* Pb2ZrTiO6 (P4/mmm): PBE (remark: doubtful) CBM effective mass 0.28 mₑ
* SnPtS3Se (P3m1): PBE+D3(BJ) theoretical minimum vertical band gap 1.213 eV
* alpha-LiGaO2 (R-3m): MS2 theoretical band gap 4.0 eV; vs experiment: LiGaO2 (Pna21): band gap = 5.2 eV
* CrN (I4/mmm): PBE incompressibility 246 GPa; vs experiment: CrN (Pnma): bulk modulus = 243 GPa (zero-pressure modulus from compression)